Computed values

1. rhombohedral Mg$_2$GeSiO$_6$ (R3, #146), -3.6% (0001) biaxial strain: DFT-PBEsol electron band mass 0.42 m_e
2. trigonal VTiC (P3m1, #156): RPBE (remark: doubtful: it includes the strain energy of another functional's geometry) E$_f$ -0.51 eV per atom
3. c-boron phosphide, +1.2% (110) biaxial strain: DFT (LDA) total energy per atom referenced to zero strain 4.009 meV per atom, mean in-plane stress σ$_∥$ (positive = tensile) 5.288 GPa
4. tetragonal Ti$_2$CaSrO$_6$ (P4/mmm, #123): DFT-r2SCAN (remark: doubtful) E$_f$ -3.42 eV per atom
5. ZrSiS (P4/nmm): MACE-MPA-0+D3(BJ) (machine-learned potential) lowest zone-center optical phonon frequency (negative if imaginary) 145.1 cm-1
6. hexagonal AlTlCO (P6$_3$mc, #186): DFT-r2SCAN volume 13.4 A^3/atom
7. trigonal Te (P3121), -3% uniaxial strain along [1-100]: PBEsol+D4 (remark: without LO-TO splitting) highest-frequency Γ mode without LO–TO splitting 126 cm-1; vs lab value: unstrained Te (crystalline tellurium, P3121): highest zone-centre phonon 142 cm⁻¹ (Raman scattering)
8. cubic GeTe (Fm-3m): HSE06@PBE computed minimum direct band gap 0.602 eV
9. GeSi9 (R3m): SevenNet-0 (machine-learned potential) volume 20.7 A^3/atom
10. tetragonal ZrTiCN (P4/mmm, #123), [100] axis strained uniaxially by +1.5%: revTPSS D(E) averaged from about 0.2 eV below to about 0.2 eV above E$_F$ 0.324 states/eV per atom, mean carrier speed at the Fermi energy 6.247 10⁵ m/s, total energy per atom referenced to zero strain 2.830 meV per atom, uniaxial normal stress (compression negative) 5.887 GPa
11. rhombohedral Al$_5$P$_4$As (R3m, #160): GFN1-xTB (tight binding) lowest zone-center optical phonon frequency (negative if imaginary) 51.12 cm-1
12. tetragonal Ni$_3$Co$_3$FeMn (P-4m2, #115), ε$_{biax}$ = +3.6% in the (001) plane, all other strains zero: DFT (LDA) net spin moment 1.40 μB per atom
13. hexagonal HfSiC$_2$ (P6$_3$mc, #186), lattice parameters set to VSiC$_2$ values: AM05 computed E$_g$ 0.16 eV
14. orthorhombic Nb$_2$TaC$_3$ (Immm, #71), [001] axis strained uniaxially by -1.5%: rev-vdW-DF2 D(E) averaged from about 0.2 eV below to about 0.2 eV above E$_F$ 0.333 states/eV per atom, total energy per atom referenced to zero strain 3.832 meV per atom, uniaxial normal stress (compression negative) -7.531 GPa
15. cubic ScInAg$_2$F$_6$ (Fm-3m, #225): DFT-r2SCAN (remark: doubtful: the gap is so narrow that the bands may be inverted) electron band mass 0.21 m_e
16. cubic SnNiCuPd (F-43m, #216), 2.5 GPa: vdW-DF volume 15.6 A^3/atom
17. cubic Zr$_3$HfSe$_8$ (P-43m, #215): DFT-PBE computed minimum direct band gap 0.506 eV
18. ilmenite-type MnNiO3 (R-3), +4.5% uniaxial strain along [1-100]: PW91 (remark: not the ground state) max. atomic spin moment m$_s$ 2.934 μB; vs lab value: unstrained MnNiO3 (R-3): ordered moment 2.2 μB (for Mn, neutron diffraction)
19. monoclinic SnCSiO$_6$ (P2, #3): DFT-PBE electron band mass 0.71 m_e
20. orthorhombic LiC (Immm, #71): DFT-PBE lowest zone-center optical phonon frequency (negative if imaginary) 287.4 cm-1
21. CuAsS2 (P-4m2): PET-OMat-S (machine-learned potential) lowest zone-center optical phonon frequency (negative if imaginary) 69.36 cm-1
22. trigonal GaInSbBr (P3m1, #156): rev-vdW-DF2 volume 32.1 A^3/atom
23. monoclinic Mo$_3$WS$_4$Se$_4$ (Pm, #6), -3% (001) biaxial strain: DFT-PBE computed E$_g$ 0.87 eV
24. trigonal Ge$_7$C (P3m1, #156): PET-OMat-S (machine-learned potential) lowest zone-center optical phonon frequency (negative if imaginary) 50.29 cm-1
25. cubic strontium hafnate: SCAN (remark: doubtful: it includes the strain energy of another functional's geometry) ΔE relative to I4/mcm 25.63 meV per atom
26. orthorhombic Al$_3$RhRu$_4$NbTi (Amm2, #38): DFT-PBEsol E$_f$ -0.68 eV per atom
27. TiMo2Si2C5 (R3m): DFT-PBE volume 11.9 A^3/atom
28. rhombohedral VPbN$_2$ (R-3m, #166): RPBE (remark: doubtful) D(E) averaged from about 0.2 eV below to about 0.2 eV above E$_F$ 0.315 states/eV per atom
29. cubic indium (Pm-3m, #221): PW91 volume 29.7 A^3/atom; vs lab value: In (I4/mmm): volume 26.02 Å³/atom (diffraction)
30. trigonal Ga$_3$InCu$_4$O$_8$ (P-3m1, #164), -2% (10-10) biaxial strain: optB88-vdW computed minimum direct band gap 1.375 eV
31. zinc-blende SiGe (F-43m): PW91 (remark: doubtful: it includes the strain energy of another functional's geometry) E$_f$ 0.03 eV per atom
32. rhombohedral GaInP$_2$ (R-3m, #166): DFT-r2SCAN E$_f$ -0.05 eV per atom